DFT results

Calculations on YMoN₃ (space group Pna2₁) with HSE yield a theoretical smallest valence-to-conduction band separation at the same k-point of 2.19 eV. Calculations on NaSbTe2 (space group Fdd2) with r²SCAN yield a net magnetization of 0.00 μB/atom. With GGA-PBE, we obtain for Sr₂MgSb₂ (space group Ibam) a ρ of 4.29 g/cm3 and a cohesive energy per atom of 2.93 eV/atom. With r2SCAN+rVV10, we obtain for CuBeAs (space group F-43m) a ρ of 5.79 g/cm3, an energy above the convex hull of competing phases of 184 meV atom⁻¹ and a cohesive energy per atom of 3.66 eV/atom. Calculations on Na₂FeTeO₆ (space group P2₁/c) with r²SCAN yield a ρ of 5.07 g/cm3, an energy above the convex hull of competing phases of 68 meV atom⁻¹ and a cohesive energy per atom of 4.06 eV/atom. With GGA-PBE, we obtain for Na₃La₂(BO₃)₃ (space group Amm2) a theoretical smallest valence-to-conduction band separation at the same k-point of 3.85 eV. With DD-r2SCANH with spin-orbit coupling, we obtain for Cu₃PSeS₃ (space group Pc) a theoretical bandgap energy of 1.83 eV. Experiment gives Cu3PSeS3 (Pmn21) a band gap of 2.06 eV (photoelectrochemical analysis). Calculations on Pr2AlRhO6 (space group R-3) with r²SCAN yield a ΔH_f of -2.92 eV/atom. With r²SCAN, we obtain for D022 TaNi₃ (space group I4/mmm) a theoretical bandgap energy of 0.00 eV. With r²SCAN, we obtain for CuAlS₂ (copper aluminum disulfide) (space group R3m) an elastic shear modulus of 22.2 GPa and an E of 62 GPa. Calculations on CuAlGe₂P₄ (space group I-4) with r2SCAN+rVV10 yield an average volume per atom of 19.3 Å3/atom. Calculations on CaMnAs (space group P4/nmm) with r²SCAN yield an average volume per atom of 20.9 Å3/atom.